Simulation summary

When CaIrSi in P4/nmm is calculated with r2SCAN, the bulk modulus K is 81 GPa.
We ran r2SCAN on GdYGa18B4N24 in P1, no. 1 and found that its rigidity modulus is 104 GPa and its E-modulus is 266 GPa.
We ran HSE06 on MgSi2C2 in R-3m, no. 166 and found that its calculated smallest direct gap is 3.20 eV.
In the lab, PdBi2 (C2/m) shows a band gap of 0 eV (a metal, no gap). We ran r2SCAN on PdBi2 in Pa-3 (no spin) and found that its calculated bandgap is 0.00 eV.
We ran r²SCAN+rVV10 on interstitial Cu in Rb2Hf3Te7 in P63/m (remark: may include the filling of a band) and found that its E_bind (single Cu interstitial) is -0.36 eV.
When a (010)-oriented surface of Ta2FeOsAl2 in Cmcm, no. 63 is calculated with r2SCAN, the surface energy σ is 2.63 J/m^2.
When YZrAl in I4/mmm, no. 139 is calculated with r2SCAN, the cell volume per atom is 24.9 Å3/atom.
When a (100)-oriented surface of Ta2Co2AlSb in I-42d, no. 122 (without spin polarization) is calculated with r²SCAN+rVV10, the surface energy σ is 2.88 J/m^2.
We ran HSE06 with spin-orbit coupling where it matters, averaged at 300 K, over all directions on Be2TeSe in I-42d and found that its avg. mh* at the HSE06 level is 0.55 m0.
We ran HSE06 on Tl4AgNb3O14 in R-3m, no. 166 and found that its calculated bandgap is 1.23 eV.
We ran PBEsol on a (001)-oriented surface of CsLaIr4Ge2Si2 in P4/mmm, no. 123 (a different cut) and found that its surface energy σ is 0.46 J/m^2.
We ran r²SCAN+rVV10 on the (01-1) surface of NaMgAl13Te20 in P1 (remark: perhaps lowered by a distortion) and found that its surface energy σ is 0.34 J/m^2.
When NaAcMg4Zn12N12 in R3 is calculated with HSEsol, the calculated bandgap is 1.38 eV.
We ran r2SCAN on K2NbSbO6 in Fm-3m, no. 225 and found that its cell volume per atom is 12.6 Å3/atom.
We ran r2SCAN on Lu3Ta12NbO36 in Pm and found that its bulk modulus K is 141 GPa.
When Ca2Zr4C3O3 in P21/m, no. 11 is calculated with r2SCAN, the net spin moment is 0.00 μB/atom.
When CaBi2S4 in R-3m, no. 166 is calculated with r²SCAN+rVV10, the net spin moment is 0.00 μB/atom.
We ran r2SCAN on a (100)-oriented surface of Ga6Ge2BiAs3 in Cm, no. 8 and found that its surface energy σ is 0.46 J/m^2.
In experiments on YNiO3 (phase not stated), the ordered moment is 1.4 μB (for Ni, Ni2+ site, expanded octahedra, neutron diffraction). When yttrium nickelate in R-3, no. 148 is calculated with r²SCAN+U, the max. atomic moment is 1.47 μB, the net magnetization is 0.22 T and the energetic preference for ferromagnetism over the lowest-lying alternative ordering is 27 meV per magnetic atom.
When SmPaO4 in R-3m, no. 166 is calculated with r2SCAN (remark: 4f moments left out), the net spin moment is 0.00 μB/atom.
When CaScAl3O7 in P21/c is calculated with HSE06 with spin-orbit coupling where it matters, over all directions, the conduction-band effective mass is 0.52 m0.
When trirutile-type magnesium ditantalate is calculated with r2SCAN, the calculated density is 7.82 g/cm^3, the decomposition energy ΔEd (compound minus competing phases) is -43 meV/atom and the atomization energy per atom is 6.96 eV atom⁻¹.
When Yb2GeS4 in Pnma is calculated with HSE06, the calculated bandgap is 1.06 eV.
We ran r²SCAN+rVV10 on zinc-blende cadmium(II) telluride and found that its donor level depth EC − ED (hydrogenic model) is 11.4 meV, its donor Bohr radius is 59.9 Å and its effective static dielectric constant seen by a point charge is 10.5.